First-principles data

At the HSE level, Na2SeS (P6_3mc) shows a calculated bandgap energy of 1.83 eV.

According to rVV10, FeAs2O (Pmc21) (-1.2% uniaxial strain along [100]) has a calculated bandgap energy of 0.16 eV.

According to r2SCAN50+SOC, rhombohedral perovskite AlLaO3 (ε_[1-100] = -1.2%, uniaxial) has a calculated bandgap energy of 8.41 eV. Measurements on unstrained AlLaO3 (R-3c) find a band gap of 5.6 eV (single crystal, optical measurement).

According to GGA-PBEsol, V2SrO6 (C2/m) (at the lattice parameters of BaV2O6) has a calculated bandgap energy of 2.79 eV.

At the r²SCAN level, PbSe2 (I4/mcm) (ε_[100] = +0.75%, uniaxial) (remark: doubtful: the gap is so narrow that the bands may be crossed or inverted) shows a calculated bandgap energy of 0.04 eV.

According to HSE, Sn2AgNi2Pd (Cmmm) (under biaxial strain of +2.4% in the (100) plane) has a calculated bandgap energy of 0.00 eV.

According to M11-L, PdKCsH2 (I4mm) has a calculated bandgap energy of 0.83 eV.

At the r²SCAN level, CsCl-type InPd (ε_[111] = +2.25%, uniaxial) shows a calculated bandgap energy of 0.00 eV. In experiments on unstrained InPd (B2, Pm-3m), the band gap is 0 eV (a metal, no gap).

According to r²SCAN, Gd3CoSn (Pm-3m) has a calculated bandgap energy of 0.00 eV.

According to r²SCAN, Fe2Na2OSe2 (I4/mmm) (remark: doubtful: the run may have ended in a false, metastable or unconverged electronic or spin state) has a calculated bandgap energy of 0.00 eV.

According to DD-r2SCANH+SOC, NbNaOCl4 (C2) has a calculated bandgap energy of 4.65 eV.

According to HSE, SnPbSc2O6 (R3) (under biaxial strain of +2% in the (0001) plane) has a calculated bandgap energy of 3.43 eV.

According to LMBJ, In2TeS4 (C2/m) has a calculated bandgap energy of 1.57 eV.

According to LDA, NbW2TiC4 (Pmm2) has a calculated bandgap energy of 0.00 eV.

At the HSE level, Ag6Mg4SrBa (P6/mmm) (under biaxial strain of +1.5% in the (10-10) plane) shows a calculated bandgap energy of 0.00 eV.

At the evGW@r2SCAN level, Sc2InAlGaN5 (Cm) shows a calculated bandgap energy of 3.49 eV.